Task: estimate the r2SCAN result for cubic MgAl$_{3}$O (Pm-3m, cubic).
Answer: atomic volume 15.6 Å³/atom

Task: estimate the PET-OMat-S (machine-learned potential) result for rhombohedral In$_{2}$Ga$_{2}$NAs$_{3}$ (R3m, rhombohedral).
Answer: E$_{f}$ 0.02 eV per atom

Q: What does PBEsol give for orthorhombic Ga$_{3}$AlAsSb$_{3}$ (Pmm2, orthorhombic) (+1.2% biaxial strain in the (100) plane)?
A: The strain energy per atom is 2.790 meV per atom and the average in-plane stress (tensile positive) is 1.254 GPa.

Q: What does r2SCAN give for rhombohedral NiCoS$_{2}$ (R-3m, rhombohedral)?
A: The lowest zone-center optical phonon frequency (negative if imaginary) is 119.5 cm^-1.

Task: estimate the PBEsol result for hexagonal Cu$_{6}$AlGa (P-6m2, hexagonal).
Answer: incompressibility 153 GPa

Experiment gives unstrained Ni3In (P63/mmc) a band gap of 0 eV (a metal, no gap).
Task: estimate the r2SCAN+rVV10 result for D019 Ni$_{3}$In (-2.4% uniaxial strain along [1-100]).
Answer: calculated VBM–CBM gap 0.00 eV

Q: What does LDA+SOC give for MoCo3 (I4/mmm)?
A: The magnetization M is 0.32 μB/atom.

Q: What does PBEsol give for Rb2LiAlF6 (P-3m1) (-2% biaxial strain in the (11-20) plane)?
A: The atomic volume is 14.3 Å³/atom.

Task: estimate the MACE-MPA-0 (machine-learned potential) result for tetragonal V$_{5}$RhSi$_{2}$ (P-4m2, tetragonal).
Answer: G$_{Hill}$ 90.52 GPa, Young's modulus (Voigt–Reuss–Hill average) 235.1 GPa, second-order elastic constant C$_{11}$ 322.1 GPa, second-order elastic constant C$_{12}$ 142.5 GPa, second-order elastic constant C$_{13}$ 123.8 GPa and second-order elastic constant C$_{33}$ 328.9 GPa

Q: What does PET-MAD-S 1.6 (machine-learned potential) give for tetragonal GaAl$_{2}$PAs$_{2}$ (I-4m2, tetragonal)?
A: The atomic volume is 22.1 Å³/atom.

Q: What does MS0 give for cubic TiCu$_{2}$Al (Fm-3m, cubic) (+1.6% biaxial strain in the (001) plane)?
A: The density of states within about 0.2 eV of the Fermi energy is 0.399 states/eV per atom, the average Fermi velocity is 5.267 10⁵ m/s, the strain energy per atom is 1.947 meV per atom and the average in-plane stress (tensile positive) is 2.327 GPa.

Q: What does r2SCAN give for monoclinic silver carbonate (P2$_{1}$/m, monoclinic)?
A: The lowest zone-center optical phonon frequency (negative if imaginary) is 16.58 cm^-1.

Q: What does SG4 give for tetragonal Na$_{2}$RbPS$_{4}$ (I-42m, tetragonal)?
A: The incompressibility is 23 GPa.

Q: What does PBEsol give for cubic NbWV$_{4}$ (F-43m, cubic)?
A: The lowest zone-center optical phonon frequency (negative if imaginary) is 163.8 cm^-1.

Task: estimate the r2SCAN result for Hg2Zn4TeSSe4 (C2) (+2.4% shear deformation between [100] and [010]).
Answer: strain energy per atom 1.404 meV per atom and shearing stress (τ) 0.745 GPa

Q: What does PET-OMAD-S (machine-learned potential) give for cubic TiNbVW (F-43m, cubic)?
A: The E$_{f}$ is 0.01 eV per atom.

Q: What does PBEsol give for orthorhombic yttrium fluorosulfide (Pnma, orthorhombic)?
A: The maximum zone-centre phonon frequency ω$_{max}$ of the modelled cell is 444.4 cm^-1.

Task: estimate the PBEsol result for Zr2Nb2CN (P3m1) (remark: without LO-TO splitting).
Answer: highest-frequency Γ mode without LO–TO splitting 594 cm^-1

Q: What does HSE06 give for calcite CaCO3 (R-3c)?
A: The calculated VBM–CBM gap is 7.09 eV.

Q: What does HSE12s+SOC give for monoclinic ZnAl$_{3}$ (C2/m, monoclinic)?
A: The density of states within about 0.2 eV of the Fermi energy is 0.325 states/eV per atom and the average Fermi velocity is 13.39 10⁵ m/s.

Task: estimate the AM05 result for monoclinic PbGe$_{3}$Se$_{2}$Te$_{2}$ (Cm, monoclinic) (remark: doubtful: it includes the strain energy of another functional's geometry).
Answer: E$_{f}$ -0.20 eV per atom

When unstrained LaAlO3 (perovskite, R-3c) is measured, the band gap is 5.6 eV.
Q: What does rSCAN give for rhombohedral lanthanum aluminate (+1.6% uniaxial strain along [0001], other dimensions held)?
A: The calculated direct band gap is 4.424 eV.

Q: What does PBEsol give for cubic ZrAuGa (F-43m, cubic)?
A: The G$_{Hill}$ is 52.70 GPa, the Young's modulus (Voigt–Reuss–Hill average) is 139.4 GPa, the second-order elastic constant C$_{11}$ is 180.7 GPa, the second-order elastic constant C$_{12}$ is 105.8 GPa and the second-order elastic constant C$_{44}$ is 66.23 GPa.

Task: estimate the rVV10 result for monoclinic Bi$_{4}$Te$_{4}$SeS (P2/m, monoclinic).
Answer: incompressibility 34 GPa

Measurements on TiO2 (TiO2 (B), C2/m) find a band gap of 3.0 eV (n-type).
Task: estimate the SCAN0 result for titanium dioxide(B) (C2/m, monoclinic) (+1% uniaxial strain along [010], other dimensions held).
Answer: calculated VBM–CBM gap 5.39 eV

Task: estimate the WC result for hexagonal Hf$_{2}$AlO (P6$_{3}$/mmc, hexagonal).
Answer: density of states within about 0.2 eV of the Fermi energy 0.527 states/eV per atom

Task: estimate the r2SCAN result for Mg2Y3Hf (P4/mmm).
Answer: density 4.960 g/cm³, mean NN distance 3.333 Å, cell parameter a 3.457 Å, unit-cell parameter c 13.83 Å and average nearest-neighbor distance at the 12-coordinate Hf site 3.366 Å

Task: estimate the PET-OMat-S (machine-learned potential) result for orthorhombic iron(III) tantalate (F222, orthorhombic).
Answer: atomic volume 12.8 Å³/atom

Q: What does PBEsol give for hexagonal TiAuAl (P-6m2, hexagonal)?
A: The incompressibility is 142 GPa.

Task: estimate the AFQMC result for KAlTe2 (C2/c).
Answer: E$_{coh}$ per atom 3.239 eV per atom

Q: What does PBEsol give for CuGaC4N4 (P-43m) (-0.75% uniaxial strain along [111])?
A: The atomic volume is 19.4 Å³/atom.

Task: estimate the r2SCAN+D3(BJ)-ATM result for trigonal ZrSn$_{2}$S$_{3}$Se$_{3}$ (P3m1, trigonal) (+1.5% uniaxial strain along [11-20]).
Answer: atomic volume 24.9 Å³/atom